Simulation summary

Q: What does r2SCAN+rVV10 give for trigonal CsCaYI6 in P-31c, trigonal?
A: The formation energy per atom is -1.72 eV/atom.

Task: estimate the r2SCAN+rVV10 result for rhombohedral YMo6Te8 in R-3, rhombohedral.
Answer: imaginary dielectric function ε_2 (interband only) at 3 eV 18 and imaginary dielectric function ε_2 (interband only) at 5 eV 9.7

Task: estimate the r²SCAN result for orthorhombic ZrCu2Zn10 in Fmmm, orthorhombic.
Answer: λ at the reflectance dip 480 nm and reflectivity at the bottom of the spectral dip 51 %

Q: What does r²SCAN give for KSn2(AsO4)3 in R-3c?
A: The B/G ratio is 3.09, the speed of longitudinal sound waves is 5.86 km/s, the shear sound velocity is 2.79 km/s, the average speed of sound is 3.14 km/s, the Debye temp. is 376 K and the amorphous limit of the lattice thermal conductivity is 1.0 W/m-K.

Q: What does r²SCAN give for LaZn11Ga in C2/m?
A: The Drude plasma frequency is 5.62 eV, the √⟨v_F²⟩ is 9.10 ×10⁵ m/s, the ρ_0 × λ is 15.2 ×10⁻¹⁶ Ω m², the minimum plasma frequency is 5.00 eV, the maximum plasma energy ħω_p is 6.68 eV and the ρ × λ (best axis) is 11.3 ×10⁻¹⁶ Ω m².

Q: What does r²SCAN give for monoclinic ZrPN3 in C2/c, monoclinic?
A: The G-modulus is 111 GPa, the Young's modulus (Y) is 282 GPa, the Poisson ratio (ν) is 0.27, the mass per unit volume is 4.94 g/cm3, the inverse volume compressibility is 196 GPa and the A^U is 0.88.

Q: What does r²SCAN give for triclinic Cu3(AsO4)2 in P-1, triclinic?
A: The net magnetization is 0.00 Bohr magnetons per atom.

Task: estimate the r²SCAN result for tetragonal Tc2Al in I4/mmm, tetragonal.
Answer: average Tc Bader charge -0.89 e and average Al Bader charge 1.77 e

Q: What does r2SCAN+U give for triclinic V5O12 in P1, triclinic?
A: The C24 is -19.8 GPa, the C25 is 4.8 GPa, the C26 is 21.5 GPa, the C34 is 6.5 GPa, the C35 is -13.9 GPa and the C36 is -1.0 GPa.

Q: What does r2SCAN+rVV10 give for rhombohedral K7US6 in R3, rhombohedral?
A: The net magnetization is 0.00 Bohr magnetons per atom.

Task: estimate the r²SCAN result for orthorhombic MnCo2Ni5 in Fmm2, orthorhombic.
Answer: net magnetization 1.38 Bohr magnetons per atom

Q: What does r²SCAN give for orthorhombic Y6CuS4 in Cmcm, orthorhombic?
A: The imaginary dielectric function ε_2 (interband only) at 3 eV is 4.9 and the imaginary dielectric function ε_2 (interband only) at 5 eV is 4.5.

Q: What does r²SCAN give for tetragonal Hf3Pd12Bi in P4/mmm, tetragonal?
A: The electronic density of states N(E_F) with SO coupling is 0.28 per eV per atom.

Task: estimate the r²SCAN result for Cu3AsS4 in P-43m.
Answer: reflectance at 450 nm 25 %, reflectance at 550 nm 29 %, reflectance at 633 nm 30 % and reflectance at 650 nm 30 %

Task: estimate the r²SCAN result for Y3In5S12 in P21/m.
Answer: G-modulus 26.7 GPa, Young's modulus (Y) 70.4 GPa, Poisson ratio (ν) 0.32, mass per unit volume 4.51 g/cm3, inverse volume compressibility 62.4 GPa and A^U 1.0

Task: estimate the r²SCAN result for tetragonal PdAg2Zn5 in I4/mmm, tetragonal.
Answer: imaginary dielectric function ε_2 (interband only) at 0.5 eV 62, imaginary dielectric function ε_2 (interband only) at 0.75 eV 30, imaginary dielectric function ε_2 (interband only) at 1 eV 17, imaginary dielectric function ε_2 (interband only) at 1.25 eV 9.5, imaginary dielectric function ε_2 (interband only) at 1.5 eV 7.7 and imaginary dielectric function ε_2 (interband only) at 2 eV 11

Q: What does r²SCAN give for orthorhombic YMnC2 in Amm2, orthorhombic?
A: The spectral width of the hyperbolic regime is 0.06 eV and the average interband ε₂ between 800 and 2500 nm is 6.6.

Q: What does r²SCAN give for monoclinic CaTiSi2O7 in C2, monoclinic?
A: The average Ca Bader charge is 1.63 e, the average Ti Bader charge is 2.43 e, the average Si Bader charge is 3.32 e and the average O Bader charge is -1.53 e.

Task: estimate the HSE06 result for monoclinic NaCoVSe3 in P2_1/m, monoclinic.
Answer: theoretical minimum vertical gap between the valence and conduction bands 0.87 eV

Q: What does r²SCAN give for orthorhombic Ca3RhAu2 in Pnma, orthorhombic?
A: The worst-axis ρ_0λ is 36.3 ×10⁻¹⁶ Ω m².

Q: What does r²SCAN give for rhombohedral LaRhSi2 in R-3m, rhombohedral (remark: metallic, and in good metals electrons carry most of the heat)?
A: The electronic contribution to the thermal conductivity at room temperature (Wiedemann–Franz law) is 19 W/m-K, the B/G ratio is 3.00, the speed of longitudinal sound waves is 5.27 km/s, the shear sound velocity is 2.53 km/s, the average speed of sound is 2.85 km/s, the Debye temp. is 316 K and the amorphous limit of the lattice thermal conductivity is 0.80 W/m-K.

Task: estimate the r2SCAN+U result for tetragonal PbCrF4 in I4/mcm, tetragonal.
Answer: J_s 0.51 T

Q: What does r²SCAN give for Gd in R-3m?
A: The G-modulus is 24.8 GPa, the Young's modulus (Y) is 61.1 GPa, the Poisson ratio (ν) is 0.23, the mass per unit volume is 7.61 g/cm3, the inverse volume compressibility is 38.0 GPa and the A^U is 0.27.
Experimentally, Gd (P63/mmc) has a shear modulus of 21.8 GPa (CRC handbook value). Experimentally, Gd (hcp, P63/mmc) has a Young's modulus of 56.2 GPa (293 K), a Poisson's ratio of 0.259 (300 K) and a density of 7.901 g/cm³. Experimentally, Gd (hexagonal, P63/mmc) has a bulk modulus of 37.9 GPa.

Q: What does r2SCAN+rVV10 give for orthorhombic ordered Hf0.25Zr0.75Bi in Pmmn, orthorhombic?
A: The average interband ε₂ between 800 and 2500 nm is 18.

Task: estimate the r2SCAN shifted to the HSE06 gap result for monoclinic Sr(NO2)2·H2O in P2_1, monoclinic.
Answer: energy at which direct absorption first reaches 1 per micrometre 4.21 eV, theoretical absorption onset energy minus bandgap 0.01 eV, energy at which direct absorption first reaches 10 per micrometre 5.98 eV, absorption coefficient at 589 nm from direct transitions 0.00 per μm and ideal solar cell efficiency for a 0.5 μm thick absorber with direct absorption only 0.0 %

Task: estimate the r2SCAN+rVV10 result for tetragonal CdIn2SnBr6 in P4mm, tetragonal.
Answer: average volume of cadmium atoms by Bader partitioning 17.6 Å3, average volume of indium atoms by Bader partitioning 38.7 Å3, average volume of tin atoms by Bader partitioning 22.3 Å3 and average volume of bromine atoms by Bader partitioning 39.1 Å3

Q: What does r2SCAN+rVV10 give for C10H12MnN2O8S2 in P21/c?
A: The electric field gradient V_zz at N is -7.61 ×10²¹ V/m², the asymmetry parameter of the electric field gradient at N is 0.21, the unsigned quadrupole coupling constant (QCC) of N is 3.76 MHz, the highest N NQR frequency is 3.02 MHz, the electric field gradient V_zz at Mn is 2.69 ×10²¹ V/m² and the asymmetry parameter of the electric field gradient at Mn is 0.67.

Task: estimate the r2SCAN shifted to the HSE06 gap result for Pb2B5O9I in Pnn2.
Answer: n(0) 2.03, optical dielectric constant 4.11, refractive index at 589 nm 2.10, Δn(λ → ∞) 0.172, birefringence at 589 nm 0.226 and Abbe number 18

Q: What does r²SCAN give for orthorhombic LiBaPuS3 in Cmcm, orthorhombic?
A: The distance between the nearest lithium and sulfur atoms is 2.39 Å, the distance between the nearest plutonium and sulfur atoms is 2.78 Å and the distance between the nearest barium and sulfur atoms is 3.18 Å.

Q: What does r2SCAN shifted to the HSE06 gap give for orthorhombic ZnBeS2 in Pna2_1, orthorhombic?
A: The energy at which direct absorption first reaches 1 per micrometre is 4.89 eV, the theoretical absorption onset energy minus bandgap is 0.23 eV, the energy at which direct absorption first reaches 10 per micrometre is 5.38 eV, the absorption coefficient at 589 nm from direct transitions is 0.00 per μm and the ideal solar cell efficiency for a 0.5 μm thick absorber with direct absorption only is 0.0 %.

Task: estimate the r²SCAN result for tetragonal La2AgZn7 in P-4m2, tetragonal.
Answer: average volume of lanthanum atoms by Bader partitioning 23.3 Å3, average volume of silver atoms by Bader partitioning 22.0 Å3 and average volume of zinc atoms by Bader partitioning 18.4 Å3

Q: What does r2SCAN shifted to the HSE06 gap give for alpha-Sn2P2O7?
A: The index of refraction at 589 nm along a principal axis tilted 21° from a is 1.85, the refractive index at 589 nm at 46° to the c axis is 1.89 and the refractive index at 589 nm for light polarized along b is 1.89.